With GGA-PBEsol, we obtain for In3GaN4 (P3m1) an a of 3.448 Å, a lattice parameter c of 11.24 Å, a ρ_calc of 6.747 g/cm^3 and an average nearest-neighbor distance of 2.072 Å. Calculations on BiTeCl (P63mc) with PET-MAD-S 1.6+D3(BJ) (machine-learned potential) (remark: without LO-TO splitting) yield a highest Γ-point phonon frequency of 194 1/cm. Calculations on tetragonal Au5Cu3 (I4/mmm, tetragonal) with GGA-PBEsol yield an E_form of -0.02 eV atom⁻¹. With DFT-LDA, we obtain for CsCl-type lithium fluoride an average volume per atom of 7.7 Å^3/atom. As measured, LiF (Fm-3m) has a volume of 8.17 Å³/atom (diffraction).